DFT results

monoclinic HfTiSe4(010) surface [P21/m], 7.7-Å-thick slab by HSE -> ionization potential 6.49 eV
Na2MgPb [P63/mmc], (10-10) surface, 4.5 Å film by HSE06+D3(BJ) -> ionization potential 2.89 eV
orthorhombic magnesium germanium nitride(100) surface, 5.5-Å-thick slab by AM05 -> ionization potential 4.71 eV
trigonal InGaAlN3(11-20) surface [P3m1], 8.1-Å-thick slab by HSE06@PBE -> ionization potential 6.11 eV
beta-HgS [F-43m], (110) surface, 10.4 Å film by GGA-PBEsol -> ionization potential 5.51 eV [measured: HgS (phase not stated): ionisation energy = 5.9 eV (photoelectric threshold)]
monoclinic Ga6PAs5(010) surface [Cm], 6.1-Å-thick slab by GGA-PBE -> ionization potential 5.09 eV
trigonal MgCdZn2S4(11-20) surface [P3m1], 4.0-Å-thick slab by GGA-PBE -> ionization potential 6.31 eV
hexagonal WS2 (tungsten disulphide) [P63/mmc], 2D sheet, 2 layers thick by LDA -> ionization potential 5.38 eV [measured: WS2 (R3m): ionisation energy = 5.74 eV (film, 1 layer)]